Computed values

rock-salt zinc sulfide; r2SCAN; V/N 16.2 A^3/atom [observed: ZnS (8-layer polytype, P63mc): volume = 19.71 Å³/atom (diffraction)]
Mg₂ZrTiO₆ (space group No. 146), periodic 2/2 multilayer; SevenNet-l3i5 (machine-learned potential); V/N 11.2 A^3/atom